Computed values

rVV10 run on α-silver gallium oxide finished: bulk modulus = 137 GPa; vs observed: bulk modulus = 172 GPa (delafossite, powder, high-pressure X-ray diffraction)
evGW0 run on ZnSb2O6 [P42/mnm], on the r2SCAN structure finished: calculated band gap = 3.55 eV; vs observed: band gap = 3.38 eV (tri-rutile, single crystal, optical absorption)
PET-OMat, harmonic, on a structure that the potential relaxed and DFT didn't run on cubic thulium monotelluride (TmTe) [Fm-3m] finished: TO phonon at Γ = 145 cm⁻¹; vs observed: zone-centre TO phonon = 115 cm⁻¹ (IR reflectivity)
DFT (LDA) run on cubic GdRh2 [Fd-3m] finished: magnetic moment = 2.34 μB per atom; vs observed: saturation moment per atom = 2.27 μB (cubic Laves)
DFT (PBE) run on orthorhombic Au3Ho [Pmmn] finished: volume = 20.0 Å³ per atom; vs observed: volume = 19.13 Å³/atom (diffraction)
HSE06+D3 run on wurtzite-stannite Cu2CdGeS4 [Pmn21] finished: calculated least direct gap = 1.87 eV; vs observed: band gap = 2.05 eV (orthorhombic wurtzite-like, quoted from earlier experiment)
DFT (r2SCAN) run on inverse spinel magnesium indium sulfide [Imma] finished: cohesive energy = 3.65 eV per atom
vdW-DF2 run on tetragonal Ge3V5 [I4/mcm] finished: volume = 14.8 Å³ per atom; vs observed: Ge3V5 (P63/mcm): volume = 14.23 Å³/atom (diffraction)
rev-vdW-DF2 run on Na2CdGe2Se6 [Cc] finished: formation energy = -0.58 eV per atom
r²SCAN+rVV10 run on orthorhombic Cs2HgSe8Sn3 [P2_12_12_1] finished: formation energy = -0.72 eV per atom
SCAN run on pyrite-type platinum diarsenide finished: isotropic shear modulus = 104 GPa, isotropic Young's modulus = 257 GPa, isotropic Poisson's ratio = 0.235, elastic constant C11 = 350 GPa, elastic constant C12 = 68.1 GPa, elastic constant C13 = 68.1 GPa
optB86b-vdW run on baryte (barium sulfate) finished: volume = 14.4 Å³ per atom; vs observed: volume = 14.46 Å³/atom (diffraction)
B3LYP run on KNb3O8 [Cmcm] (remark: the highest polar mode's) finished: TO phonon at Γ = 1000 cm⁻¹
MS2 run on tetragonal gold monoiodide (AuI) [P4_2/ncm] finished: volume = 32.8 Å³ per atom; vs observed: volume = 32.48 Å³/atom (diffraction)
MS2 run on rutile-type ferrous fluoride finished: bulk modulus = 106 GPa; vs observed: bulk modulus = 99.6 GPa (rutile, isothermal, ultrasonic)
BLYP run on Co2TiGa [Fm-3m] finished: volume = 12.9 Å³ per atom; vs observed: volume = 12.47 Å³/atom (diffraction)